Calculated properties

PBEsol run on β-brass (CuZn), +1% (111) biaxial strain finished: electronic DOS in a window of about ±0.2 eV centered on the Fermi energy = 0.246 states/eV per atom, average Fermi velocity = 12.88 10⁵ m/s, direction-averaged Drude plasma frequency = 9.735 eV, in-plane Drude plasma frequency = 9.727 eV, free-carrier plasma energy in the c direction = 9.749 eV, ρ_0λ averaged over transport directions = 7.050 10⁻¹⁶ Ω m²
LDA run on NaSnN (space group P63mc) finished: theoretical lowest direct bandgap = 1.568 eV
PBEsol run on PbAs2O6 (space group P-31m), on the lattice of PbSb2O6 finished: conduction-band effective mass = 0.32 mₑ
PBEsol run on delta′-NbN (space group P6_3/mmc), +2.4% (0001) biaxial strain finished: cell volume per atom = 11 Å3/atom; vs experiment: unstrained NbN (P63/mmc): volume 10.55 Å³/atom (diffraction)
PBEsol run on AgBaAs (space group P-6m2) (remark: without LO-TO splitting) finished: highest Γ-point phonon frequency = 173 cm⁻¹
PBEsol run on α2-Ti3Ga finished: formation energy per atom = -0.4 eV/atom
PBEsol run on AgAlS2 (space group P3m1), uniaxial strain ε = -0.75% along [0001] finished: average transverse strain = 0.241 %
PET-OMat-S+D3(BJ) (machine-learned potential) run on ceria (CeO2) (space group Fm-3m), +2.25% biaxial strain in the (001) plane finished: cell volume per atom = 14 Å3/atom; vs experiment: unstrained CeO2 (Fm-3m): volume 13.18 Å³/atom (298 K, diffraction)
PBEsol run on blue gold (AuIn2), +3% (111) biaxial strain finished: electronic DOS in a window of about ±0.2 eV centered on the Fermi energy = 0.355 states/eV per atom, average Fermi velocity = 11.17 10⁵ m/s, direction-averaged Drude plasma frequency = 7.159 eV, in-plane Drude plasma frequency = 7.234 eV, free-carrier plasma energy in the c direction = 7.005 eV, ρ_0λ averaged over transport directions = 11.83 10⁻¹⁶ Ω m²
HSE06@PBE run on cubic diamond (C), -2% (001) biaxial strain finished: theoretical energy band gap = 5.0 eV; vs experiment: unstrained C (diamond, Fd-3m): band gap 5.47 eV
WC run on MgGeN2 (space group P3m1), +1.6% (0001) biaxial strain finished: elastic strain energy = 5.323 meV/atom, average in-plane stress (tensile positive) = 4.691 GPa
PBEsol run on La3PbTe4 (space group Pm-3m) finished: theoretical energy band gap = 0.0 eV
PBEsol run on rutile IrO2, at a pressure of 12 GPa finished: stiffness matrix element C33 = 760.7 GPa, stiffness matrix element C44 = 108.0 GPa, Poisson's ratio from the Hill-averaged bulk and shear moduli = 0.383
LDA run on Pt (space group Fm-3m), +3% uniaxial strain along [110] finished: electronic DOS in a window of about ±0.2 eV centered on the Fermi energy = 1.676 states/eV per atom, average Fermi velocity = 4.511 10⁵ m/s, direction-averaged Drude plasma frequency = 9.097 eV, ρ_0λ averaged over transport directions = 3.514 10⁻¹⁶ Ω m², elastic strain energy = 5.944 meV/atom, uniaxial stress σ (positive in tension) = 3.615 GPa; vs experiment: unstrained Pt (fcc, Fm-3m): plasma energy 5.15 eV (optical)
PBEsol run on NbW2 (space group P-3m1) finished: basal-plane resistivity scaling figure of merit (ρ_0λ) = 7.842 10⁻¹⁶ Ω m², c-axis resistivity scaling figure of merit (ρ_0λ) = 8.029 10⁻¹⁶ Ω m²
PBEsol run on TaNbC2 (space group P-6m2) (remark: doubtful) finished: ρ_ab (phonon-limited, 300 K) = 69.42 μΩ·cm, phonon-limited resistivity along the c axis at room temperature = 107.9 μΩ·cm, λ = 2.018, electron mean free path at room temperature = 1.083 nm
PBEsol run on cubic antiperovskite K3BrO, at the lattice parameters of K3AuO finished: hole eff. mass (directional harmonic avg.) = 1.180 mₑ
LDA run on LuIn3 (space group Pm-3m) finished: electronic DOS in a window of about ±0.2 eV centered on the Fermi energy = 0.429 states/eV per atom
LAK run on A15 V3Si (space group Pm-3n) (remark: doubtful: it includes the strain energy of another functional's geometry) finished: formation energy per atom = -0.4 eV/atom; vs experiment: formation enthalpy -0.4809 eV/atom (powder, calorimetry)
CHGNet 0.3.0 (machine-learned potential) run on B2 MgY (space group Pm-3m), uniaxial strain ε = +1.6% along [110] (remark: without LO-TO splitting) finished: highest Γ-point phonon frequency = 167 cm⁻¹
PET-OMAD-S (machine-learned potential) run on Sr (space group Fm-3m) finished: G_VRH = 6.41 GPa, Young's modulus (Voigt–Reuss–Hill average) = 16.25 GPa, stiffness matrix element C11 = 14.97 GPa, stiffness matrix element C12 = 9.99 GPa, stiffness matrix element C44 = 11.83 GPa, highest zone-center phonon frequency of the computed cell = 106.2 cm⁻¹; vs experiment: shear modulus 6.08 GPa, Young's modulus 15.7 GPa, C11 17 GPa (from measured phonon spectra), C12 9.9 GPa (single crystal, 298 K), C44 9.9 GPa (from measured phonon spectra)
PBE run on Pd2Ag3 (space group P-3m1) finished: formation energy per atom = 0.1 eV/atom
PET-OMAD-S (machine-learned potential) run on BeTiSi (space group P6_3/mmc) finished: cell volume per atom = 12 Å3/atom
PET-OMat-S (machine-learned potential) run on half-Heusler ScNiSb (space group F-43m), +1% (111) biaxial strain finished: average lattice thermal conductivity at room temperature = 10.93 W/m-K, κ_L (⊥ c, 300 K) = 10.62 W/m-K, lattice contribution to the c-axis thermal conductivity at room temperature = 11.54 W/m-K, directionally averaged lattice thermal conductivity at room temperature without isotope scattering = 11.23 W/m-K; vs experiment: unstrained ScNiSb (F-43m): thermal conductivity 8.1 W/(m K) (295 K, measured total)